First-principles data

Crystal; Symmetry; System; Functional; Remark; Result; measured
Zn₂PdCoN; P4/mmm; -; DFT-HSE06; -; density of states N(E) averaged over approximately E_F ± 0.2 eV 0.218 states/eV per atom; -
W₂O₂IBr₃; P1; -; DFT-HSE06; -; density of states N(E) averaged over approximately E_F ± 0.2 eV 0.219 states/eV per atom; -
fcc iridium; -; uniaxially strained by -2.25% along [111]; DFT-PBEsol; -; "density of states N(E) averaged over approximately E_F ± 0.2 eV 0.898 states/eV per atom; ⟨v_F⟩ 7.966 10⁵ m/s; direction-averaged ω_p 10.83 eV; ħω_p,ab 10.85 eV; Drude plasma energy ħω_p along the c axis 10.79 eV; (ρλ)_avg over directions 3.666 10⁻¹⁶ Ω m²"; Ir (Fm-3m): product of resistivity and mean free path = 3.8 10⁻¹⁶ Ω m² (film, 295 K, by Fuchs' model, Fuchs-Sondheimer fit of resistivity against thickness)
Pd₃Hf; Pm-3m; -; r²SCAN+rVV10; -; "density of states N(E) averaged over approximately E_F ± 0.2 eV 0.166 states/eV per atom; ⟨v_F⟩ 3.874 10⁵ m/s"; -
Hf4PtPd; P4/mmm; +1.2% uniaxial strain along [001]; DFT-HSE06; -; "density of states N(E) averaged over approximately E_F ± 0.2 eV 0.453 states/eV per atom; strain energy per atom 0.954 meV atom⁻¹; axial stress under uniaxial loading (tensile positive) 1.029 GPa"; -
InCuSc₂; P4/mmm; -; DFT (LDA); -; "density of states N(E) averaged over approximately E_F ± 0.2 eV 0.859 states/eV per atom; ⟨v_F⟩ 2.843 10⁵ m/s"; -
Ru2Ni; P-3m1; -; DFT-PBEsol; -; "density of states N(E) averaged over approximately E_F ± 0.2 eV 1.392 states/eV per atom; ⟨v_F⟩ 3.640 10⁵ m/s; shear modulus (VRH average) 144.3 GPa; Hill-averaged Young's modulus 371.2 GPa; elastic stiffness constant C11 525.5 GPa; elastic stiffness constant C12 219.6 GPa"; -
ZnRu₃; P4/mmm; in the unit cell of Co₃Zn; DFT-HSE06; -; "density of states N(E) averaged over approximately E_F ± 0.2 eV 0.755 states/eV per atom; ⟨v_F⟩ 5.659 10⁵ m/s"; -
ZnNiRhSc; F-43m; -; DFT-PBEsol; doubtful: the average over energy may be far from the value at the Fermi level itself, and can even change the other way; density of states N(E) averaged over approximately E_F ± 0.2 eV 0.535 states/eV per atom; -
Mo₃W₄Nb₂; P-3m1; -; DFT (LDA); -; density of states N(E) averaged over approximately E_F ± 0.2 eV 0.507 states/eV per atom; -
CaAg3B; P-6m2; -; DFT-HSE06; -; density of states N(E) averaged over approximately E_F ± 0.2 eV 0.242 states/eV per atom; -
Rh₆Sm₂BC; Fm-3m; -; DFT-r2SCAN; doubtful: the cell isn't fully relaxed; "density of states N(E) averaged over approximately E_F ± 0.2 eV 1.735 states/eV per atom; spin polarisation near the Fermi level 86.68 %; largest local magnetic moment (spin contribution) 5.319 μB"; -
Au₂YMg; Fm-3m; -; DFT-r2SCAN; -; "density of states N(E) averaged over approximately E_F ± 0.2 eV 0.499 states/eV per atom; ⟨v_F⟩ 7.829 10⁵ m/s; shear modulus (VRH average) 16.66 GPa; Hill-averaged Young's modulus 47.17 GPa; elastic stiffness constant C11 123.3 GPa; elastic stiffness constant C12 77.62 GPa"; -
Cu₂CaGe₂; I4/mmm; -; DFT-PBEsol; -; "density of states N(E) averaged over approximately E_F ± 0.2 eV 0.306 states/eV per atom; direction-averaged ω_p 6.043 eV; ħω_p,ab 5.456 eV; Drude plasma energy ħω_p along the c axis 7.073 eV; (ρλ)_avg over directions 12.18 10⁻¹⁶ Ω m²; ρλ perpendicular to the c-axis 14.43 10⁻¹⁶ Ω m²"; -
ScZr3Ge2; P-4m2; -; DFT-r2SCAN; -; "density of states N(E) averaged over approximately E_F ± 0.2 eV 0.725 states/eV per atom; direction-averaged ω_p 3.317 eV; ħω_p,ab 3.731 eV; Drude plasma energy ħω_p along the c axis 2.272 eV; (ρλ)_avg over directions 15.60 10⁻¹⁶ Ω m²; ρλ perpendicular to the c-axis 12.63 10⁻¹⁶ Ω m²"; -
AgAs; P-3m1; -; DFT-HSE06; -; "density of states N(E) averaged over approximately E_F ± 0.2 eV 0.317 states/eV per atom; ⟨v_F⟩ 8.002 10⁵ m/s"; -
Sc₄S; R-3m; under an applied pressure of 2 GPa; MS1; -; density of states N(E) averaged over approximately E_F ± 0.2 eV 1.214 states/eV per atom; -
ordered Nb₀.₅Ta₀.₅Al₃; P4/mmm; -; DFT-r2SCAN; doubtful: the average over energy may be far from the value at the Fermi level itself, and can even change the other way; density of states N(E) averaged over approximately E_F ± 0.2 eV 0.126 states/eV per atom; -
PtCoO2; R-3m; -; GAM; -; "density of states N(E) averaged over approximately E_F ± 0.2 eV 0.272 states/eV per atom; ⟨v_F⟩ 3.911 10⁵ m/s"; -
FeIrSrB₂; I-4m2; -; r²SCAN+rVV10; -; "density of states N(E) averaged over approximately E_F ± 0.2 eV 0.604 states/eV per atom; spin polarisation near the Fermi level -75.23 %; largest local magnetic moment (spin contribution) 1.369 μB"; -
Sn₄Ga₂Pd₂SrBa; Amm2; -; rVV10; -; density of states N(E) averaged over approximately E_F ± 0.2 eV 0.371 states/eV per atom; -
PtNb₂; P4/nmm; -; rev-vdW-DF2; -; density of states N(E) averaged over approximately E_F ± 0.2 eV 0.821 states/eV per atom; -
rock-salt gallium monotelluride; -; +6.75% shear, axes [001] and [110]; DFT-HSE06; -; "density of states N(E) averaged over approximately E_F ± 0.2 eV 0.385 states/eV per atom; ⟨v_F⟩ 11.29 10⁵ m/s; shearing stress (τ) 0.663 GPa"; -
RuCuAl; Cmcm; -; r²SCAN+rVV10; -; density of states N(E) averaged over approximately E_F ± 0.2 eV 0.712 states/eV per atom; -
rock-salt zirconium(IV) carbide; -; (110) biaxial strain, ε = -1.5%; MS-PBEl; -; "density of states N(E) averaged over approximately E_F ± 0.2 eV 0.142 states/eV per atom; strain energy per atom 9.853 meV atom⁻¹; average of the two in-plane principal stresses (tension taken as positive) -7.893 GPa"; -
Rh₃Ti₂Y; P4/mmm; -; DFT (LDA); doubtful; density of states N(E) averaged over approximately E_F ± 0.2 eV 0.769 states/eV per atom; -
MgTiTa; P4/nmm; -; DFT-r2SCAN; -; "density of states N(E) averaged over approximately E_F ± 0.2 eV 0.831 states/eV per atom; direction-averaged ω_p 3.588 eV; ħω_p,ab 3.957 eV; Drude plasma energy ħω_p along the c axis 2.706 eV; (ρλ)_avg over directions 14.09 10⁻¹⁶ Ω m²; ρλ perpendicular to the c-axis 11.73 10⁻¹⁶ Ω m²"; -
Cu2GeTe3; Imm2; -; r²SCAN-L; -; density of states N(E) averaged over approximately E_F ± 0.2 eV 0.171 states/eV per atom; -
TiPt2S2Se4; P3m1; -; r²SCAN-L; -; density of states N(E) averaged over approximately E_F ± 0.2 eV 0.231 states/eV per atom; -
Y₂Lu₃Mg; P4/mmm; in the unit cell of MgLa₃Y₂; DFT-HSE06; -; density of states N(E) averaged over approximately E_F ± 0.2 eV 1.057 states/eV per atom; -
Ti2CuGe; P4/mmm; -; HSEsol; -; "density of states N(E) averaged over approximately E_F ± 0.2 eV 0.676 states/eV per atom; ⟨v_F⟩ 3.423 10⁵ m/s"; -
InCuSn₂; P4/mmm; -; DFT-HSE06; -; density of states N(E) averaged over approximately E_F ± 0.2 eV 0.322 states/eV per atom; -